DFT results

r2SCAN gives orthorhombic HAuO$_{2}$ (space group Pmn2$_{1}$, No. 31) (under 10 GPa) a volume of 9.4 Å3/atom.

revPBE predicts that hexagonal CaZnO$_{2}$ (space group P$\bar{6}$m2, No. 187) has a computed electronic band gap of 0.85 eV.

SevenNet-0 (machine-learned potential) gives cubic ZnN$_{2}$O$_{6}$ (space group Pa$\bar{3}$, No. 205) ((110) in-plane biaxial strain of -4.5%, no out-of-plane cell relaxation) a strain energy of 16.13 meV/atom and an average of the two in-plane principal stresses (tension taken as positive) of -5.126 GPa.

WC predicts that orthorhombic Au$_{2}$In$_{2}$SnSb (space group Pmm2, No. 25) has a near-Fermi-level density of states (DOS, window half-width ≈ 0.4 eV) of 0.388 states/eV per atom.

PET-OMat-S (machine-learned potential) gives trigonal ordered W$_{0.5}$Mo$_{0.5}$N (space group P$\bar{3}$m1, No. 164) a softest optical mode frequency at q = 0 (negative if unstable) of 131.4 cm^-1.

HSEsol gives monoclinic Li$_{4}$GeSiSe$_{6}$ (space group Cm, No. 8) (in the Li$_{4}$GeSiS$_{6}$ lattice) a computed electronic band gap of 2.27 eV.

revTPSS gives orthorhombic Pd$_{5}$NiGe$_{3}$ (space group Amm2, No. 38) (uniaxial strain ε = +3.6% along [010]) a near-Fermi-level density of states (DOS, window half-width ≈ 0.2 eV) of 0.237 states/eV per atom.

optB86b-vdW predicts that tetragonal GeAs$_{2}$S$_{2}$Te$_{2}$ (space group I$\bar{4}$m2, No. 119) has a near-Fermi-level density of states (DOS, window half-width ≈ 0.2 eV) of 0.363 states/eV per atom.

LDA (VWN) predicts that Cu2CdSnO4 (space group P-3m1) (at 16 GPa) has a near-Fermi-level density of states (DOS, window half-width ≈ 0.2 eV) of 0.470 states/eV per atom and a largest local magnetic moment (spin contribution) of 0.000 μ_B.

PBE gives B2 HfCo (space group Pm-3m) (remark: doubtful) a near-Fermi-level density of states (DOS, window half-width ≈ 0.2 eV) of 0.755 states/eV per atom and a spin polarisation in the vicinity of the Fermi level of 13.00 %.

PBE+D3(BJ) gives cubic platinum disulfide (space group Pa$\bar{3}$, No. 205) a near-Fermi-level density of states (DOS, window half-width ≈ 0.4 eV) of 0.643 states/eV per atom, a VRH shear modulus G of 47.73 GPa, an E$_{Hill}$ of 129.3 GPa and an energy relative to the 1T phase of 219.9 meV/atom.

PBEsol predicts that orthorhombic Ti$_{2}$PdAg (space group Pmm2, No. 25) (remark: doubtful) has a net magnetization of 0.05 μ_B/atom.

PBEsol predicts that tetragonal ordered CdS$_{0.5}$Se$_{0.5}$ (space group P4/mmm, No. 123) (under 4 GPa) has a near-Fermi-level density of states (DOS, window half-width ≈ 0.2 eV) of 0.116 states/eV per atom.

AM05 predicts that monoclinic Ni$_{4}$Al$_{2}$BiSb (space group Pm, No. 6) (uniaxial strain ε = -1% along [001]) has a volume of 14.7 Å3/atom.

PBEsol gives tetragonal In$_{2}$AsN (space group P$\bar{4}$m2, No. 115) (biaxial ε$_{∥}$ = -1%, (001) plane) a volume of 21.0 Å3/atom.

vdW-DF2 predicts that hexagonal SrAu$_{5}$ (space group P6/mmm, No. 191) has a volume of 24.5 Å3/atom. Experiment gives SrAu5 (P6/mmm) a volume of 21.10 Å³/atom (diffraction).